When Ge6PSi14Sn3 (space group P1, No. 1) (pair in the far arrangement) is calculated with vdW-DF2 (remark: doubtful: it includes the strain energy of another functional's geometry), the E(pair) − E(isolated defects) is 0.434 eV.

We ran PBEsol on a neutral Zr vacancy defect (Va_Zr) in Zr-V-Co compound Zr2VCo3 (space group R-3m, No. 166) (24-atom supercell, elemental reference states) and found that its defect formation enthalpy ΔH_f is 2.5 eV.

When the (010) surface of Rb3LuF6 (space group C2/m) (13.1 Å film) is calculated with HISS (remark: doubtful: it includes the strain energy of another functional's geometry), the specific surface energy is 0.2 J/m2.

We ran CHGNet 0.3.0 (machine-learned potential) on the (010) facet of Nb-Pd compound Nb3Pd (space group Cmmm, No. 65) (4.4 Å slab) and found that its specific surface energy is 1.5 J/m2.

We ran LDA on a Se-on-As substitution (Se_As) (site 3 of 4) in ordered In0.2Al0.8P0.2As0.8 (space group R3m, No. 160) (sublattice concentration 1/16) (remark: doubtful: it includes the strain energy of another functional's geometry) and found that its substitutional energy is 0.2 eV.

When the (100) facet of calcium ruthenium iridium silicide (CaRuIrSi2) (space group I-4m2, No. 119) (4.1 Å slab) is calculated with r2SCAN, the average nearest-neighbor distance ⟨d_NN⟩ is 2.455 Å, the geometric slab thickness excluding atomic radii is 2.284 Å and the minimum distance between any two atoms is 2.298 Å.

We ran PBEsol on the (001) surface of Co2Pt2Ni3 (space group I4/mmm) (12.2 Å film) and found that its mean density of states in a window of roughly ±0.2 eV centred on E_F is 1.297 states/eV per atom, its spin polarisation near the Fermi level is -50.66 % and its maximum spin magnetic moment on a single atom is 1.799 Bohr magnetons.

We ran r2SCAN on a neutral Ag vacancy defect (v_Ag) (site 2 of 2) in Pd-Ag compound PdAg2 (space group Pnma, No. 62) (simulation box of 36 atoms) and found that its mean density of states in a window of roughly ±0.4 eV centred on E_F is 0.337 states/eV per atom.

We ran PBEsol on AsIn4N3 (11-20) (space group P3m1, No. 156) (9.2 Å slab) and found that its specific surface energy is 0.7 J/m2.

We ran HLE17 on a neutral Si self-interstitial (Si_i) in AlBeClNa4O12Si4 (space group I-4, No. 82) (simulation box of 46 atoms) and found that its computed E_gap (HOMO-LUMO) is 2.998 eV.

We ran HSEsol on the (110) facet of indium copper oxide (InCu3O2) (space group Cmce, No. 64) (4.6 Å slab) and found that its computed bandgap energy is 2.0 eV.

When a Pt-on-Pd substitution (Pt_Pd) in delafossite CoO2Pd (space group R-3m, No. 166) (25% Pt-doped) is calculated with PBEsol, the mean density of states in a window of roughly ±0.4 eV centred on E_F is 0.287 states/eV per atom.

When a neutral C interstitial in Mo3Ni2N (space group P4132) (24-atom cell, from the pure elements) is calculated with PBEsol, the defect formation enthalpy ΔH_f is 2.0 eV.

When the (100) surface of YCuO3 (space group Pnma) (6.2 Å film) is calculated with r2SCAN, the conduction band minimum below the vacuum level is 5.6 eV.

When a neutral Ba vacancy defect (v_Ba) in BaMgO8S2 (space group R-3, No. 148) (simulation box of 48 atoms) is calculated with r2SCAN, the total spin magnetic moment of the cell is 2 Bohr magnetons and the maximum spin magnetic moment on a single atom is 0.109 Bohr magnetons.

When a Ti-on-Sc substitution (Ti_Sc) (site 2 of 3) in Sc-Ir-Sn compound Sc5Ir6Sn (space group C2/m, No. 12) (sublattice concentration 1/10) is calculated with BEEF-vdW, the substitutional energy is 0.5 eV.

We ran r2SCAN+rVV10 on the Co-Pt-Cu compound Co4Pt5Cu (space group P4/mmm, No. 123) (remark: doubtful: it includes the strain energy of another functional's geometry) and found that its formation energy is -0.2 eV/atom.

We ran HSE06 on a neutral Al vacancy (site 1 of 3) in Y2Pt3AuAl4 (space group P-4m2) (30-atom cell, from the pure elements) (remark: doubtful: it includes the strain energy of another functional's geometry) and found that its defect formation enthalpy ΔH_f is 2.6 eV.

When the (10-11) facet of Ba-Ca compound Ba2Ca7 (space group P-31m, No. 162) (10.1 Å slab) is calculated with r2SCAN, the mean density of states in a window of roughly ±0.2 eV centred on E_F is 1.414 states/eV per atom.

When barium strontium aluminum oxide (BaSr2AlO) (space group P4/mmm, No. 123) is calculated with r2SCAN+rVV10, the mean density of states in a window of roughly ±0.4 eV centred on E_F is 0.666 states/eV per atom.

When lutetium niobate (space group I41/amd, No. 141) is calculated with HSE06, the volume is 14 Å^3/atom.

When an Ag-on-Pb substitution (Ag_Pb) in alpha-lead(II) oxide (6.25% Ag-doped) is calculated with r2SCAN, the total spin magnetic moment of the cell is 1 Bohr magnetons and the maximum spin magnetic moment on a single atom is 0.405 Bohr magnetons.

We ran rSCAN on Cu2GeTe3 (space group Cm) and found that its computed bandgap energy is 0.0 eV.

When a nanosheet of I4MoOTl (space group C2, No. 5) (N = 3 layers) is calculated with TASK (remark: not the ground state), the net magnetic moment μ is 0.1 μB/atom.

We ran r2SCAN on a Sc-on-Mg substitution (Sc_Mg) in magnesium peroxide (space group Pa-3, No. 205) (sublattice concentration 1/16) and found that its computed widest band gap in the vicinity of the Fermi level is 3.314 eV and its computed E_gap (HOMO-LUMO) is 0.000 eV. As measured, MgO2 (Pa-3) has an optical gap of 4.41 eV (nanostructure, UV-Vis absorption).

When Br5ClCs2Ir (100) (space group I4mm, No. 107) (3.7 Å slab) is calculated with BEEF-vdW, the work function is 6.0 eV.

We ran rMS-RPBEl on the (001) facet of Ta-Sn compound TaSn (space group P213, No. 198) (5.4 Å slab) and found that its work function is 3.9 eV.

We ran optB86b-vdW on the (110) facet of iridium palladium silicide (IrPdSi2) (space group P21/m, No. 11) (8.8 Å slab) (remark: doubtful: it includes the strain energy of another functional's geometry) and found that its specific surface energy is 2.2 J/m2.

When the (100) facet of calcium manganese ruthenium germanide (CaMnRuGe2) (space group I-4m2, No. 119) (8.0 Å slab) is calculated with LDA (remark: doubtful: it includes the strain energy of another functional's geometry), the specific surface energy is 1.8 J/m2.

When a neutral P vacancy (site 1 of 2) in Cd2P2O7 (space group P-1) (44-atom cell) is calculated with HSE06, the mean outward NN displacement Δr around the defect is -0.271 Å and the displacement d_max of the most displaced host atom is 1.341 Å.

When CdPbS2Se2Sn2 (space group C2/m, No. 12) is calculated with LDA (remark: doubtful: the gap is so narrow that the bands may be inverted), the electron effective mass m* is 0.17 mₑ.

We ran r2SCAN on a Sn-on-In substitution (Sn_In) (4-fold site) in indium oxide (In3O4) (space group I41/amd, No. 141) (sublattice concentration 1/12) and found that its substitutional energy is 0.5 eV.